{"compound": "Pt3In3Sn2", "space_group": "Pmm2", "system": "on the lattice of Pt3Cd3Sn2", "method": "DFT (PBE)", "density of states within about 0.2 eV of the Fermi level [states/eV per atom]": 0.465}
{"compound": "S", "space_group": "P3_121", "method": "PBE+D3(BJ)", "remark": "doubtful", "lattice constant a [Å]": 4.326}
{"compound": "AlGa5As6", "space_group": "C222", "method": "r²SCAN+D3(BJ)", "hole mass (harmonic mean over directions) [m_e]": 0.118}
{"compound": "ScF3", "space_group": "R-3c", "method": "DFT (PBEsol)", "lowest optical phonon at the zone centre (negative if imaginary) [cm⁻¹]": 24.14, "mean electronic relative permittivity": 2.259, "long-wavelength refractive index (mean over directions)": 1.503, "birefringence (extraordinary less ordinary index)": 0.001, "measured": "ScF3 (Pm-3m): refractive index 1.4 (single crystal, refractometry at 589 nm)"}
{"compound": "Ge", "space_group": "Ia-3", "method": "MS2", "density of states within about 0.2 eV of the Fermi level [states/eV per atom]": 0.140}
{"compound": "hexagonal close-packed Mo", "method": "DFT (PBEsol)", "density of states within about 0.2 eV of the Fermi level [states/eV per atom]": 1.281, "mean Fermi velocity [10⁵ m/s]": 5.223, "energy relative to the bcc structure [meV/atom]": 445.6}
{"compound": "TaS2", "system": "sheet, +1% biaxial strain in its plane", "method": "DFT (PBE)", "work function [eV]": 5.96}
{"compound": "In3Ga4P7", "space_group": "R3m", "system": "-1.5% biaxial strain in the (0001) plane", "method": "DFT (PBEsol)", "volume [Å³/atom]": 21.8}